B1 OSr by DFT (PBE) → volume per atom 17.6 Å3/atom [observed: volume 17.01 Å³/atom (diffraction)]
B2 OsTi by PBEsol+SOC → volume per atom 14.4 Å3/atom [observed: volume 14.47 Å³/atom (diffraction)]
cubic Cl₂Sr by DFT (r2SCAN) → volume per atom 28.5 Å3/atom [observed: volume 28.23 Å³/atom (diffraction)]
rock-salt NSc in Fm3̄m, +2% uniaxial strain along [001] by DFT (PBEsol) → volume per atom 11.3 Å3/atom [observed: unstrained NSc (Fm-3m): volume 11.39 Å³/atom (diffraction)]
antiperovskite La3AlN in Pm-3m by PET-OMAD-S (machine-learned potential) → volume per atom 26.0 Å3/atom
B₆MoNb₂ in R3̄m by vdW-DF-C09 → volume per atom 9.0 Å3/atom
B2 AlCo, +0.75% uniaxial strain along [110] by DFT (PBEsol) → volume per atom 11.3 Å3/atom
InLi₂Rh in F4̄3m by revTPSS → volume per atom 15.1 Å3/atom
half-Heusler LiNZn, +1.5% biaxial strain in the (111) plane by DFT (LDA) → volume per atom 9.4 Å3/atom [observed: unstrained LiNZn (F-43m): volume 9.67 Å³/atom (diffraction)]
LiZnPS4 in I-4, at 3 GPa by DFT (PBEsol) → volume per atom 19.2 Å3/atom [observed: LiZnPS4 (I-4) at ambient pressure: volume 20.96 Å³/atom (diffraction)]
GaLi₂Rh in F4̄3m by DFT (PBEsol) → volume per atom 12.9 Å3/atom [observed: volume 13.72 Å³/atom (diffraction)]
Sr2NH in R-3m, +2.4% uniaxial strain along [11-20] by PBE+D4 → volume per atom 19.8 Å3/atom
CaF₂ in Fm3̄m by DFT (PBE) → volume per atom 13.9 Å3/atom [observed: volume 13.59 Å³/atom (diffraction)]
LiCu2Ge in Fm-3m by DFT (r2SCAN) → volume per atom 12.4 Å3/atom [observed: volume 12.78 Å³/atom (diffraction)]
NbIr3 in Pm-3m by vdW-DF2 → volume per atom 16.2 Å3/atom [observed: volume 14.75 Å³/atom (diffraction)]
SrSi in Cmcm by DFT (LDA) → volume per atom 26.1 Å3/atom [observed: volume 27.64 Å³/atom (diffraction)]
3C-SiC in F-43m, at 20 GPa by SCAN → volume per atom 9.5 Å3/atom [observed: SiC (F-43m) at ambient pressure: volume 10.35 Å³/atom (diffraction)]
Ge₂TiW in P4mm by PET-MAD-S 1.6 (machine-learned potential) → volume per atom 15.5 Å3/atom
antifluorite Mg₂Si, +1.5% uniaxial strain along [001] by PET-OMat-S (machine-learned potential) → volume per atom 21.7 Å3/atom [observed: unstrained Mg2Si (Fm-3m): volume 21.34 Å³/atom (diffraction)]
L12 Au₃Pd in Pm3̄m by PET-OMAD-S (machine-learned potential) → volume per atom 16.3 Å3/atom
ordered InSb₀.₇₅P₀.₂₅ in P4̄3m by DFT (PBEsol) → volume per atom 32.2 Å3/atom
TaTiW₂ in Pmmm by DFT (PBE) → volume per atom 16.6 Å3/atom
KNbO2 in P63/mmc by DFT (LDA) → volume per atom 11.9 Å3/atom
F₂Hg in Fm3̄m by DFT (LDA) → volume per atom 13.6 Å3/atom [observed: volume 14.17 Å³/atom (diffraction)]
rhombohedral Al₄C₃, at 2 GPa by DFT (LDA) → volume per atom 10.9 Å3/atom [observed: Al4C3 (R-3m) at ambient pressure: volume 11.42 Å³/atom (diffraction)]
ordered ZrTa₀.₅Nb₀.₅N₂ in P6̄m2 by MACE-MPA-0 (machine-learned potential) → volume per atom 11.4 Å3/atom
C₃HfTa₂ in P3̄m1 by DFT (PBE) → volume per atom 11.4 Å3/atom
O₂PbSnSr₆ in Fm3̄m by DFT (PBEsol) → volume per atom 26.7 Å3/atom
AlCu in Pmma by DFT (LDA) → volume per atom 12.6 Å3/atom [observed: AlCu (C2/m): volume 14.03 Å³/atom (diffraction)]
CuPt-ordered In₀.₅Al₀.₅P by DFT (r2SCAN) → volume per atom 23.0 Å3/atom
B3PAsSb in Imm2 by PET-OMAD-S (machine-learned potential) → volume per atom 14.2 Å3/atom
CdZnSe2 in P-4m2 by PET-OMAD-S (machine-learned potential) → volume per atom 25.1 Å3/atom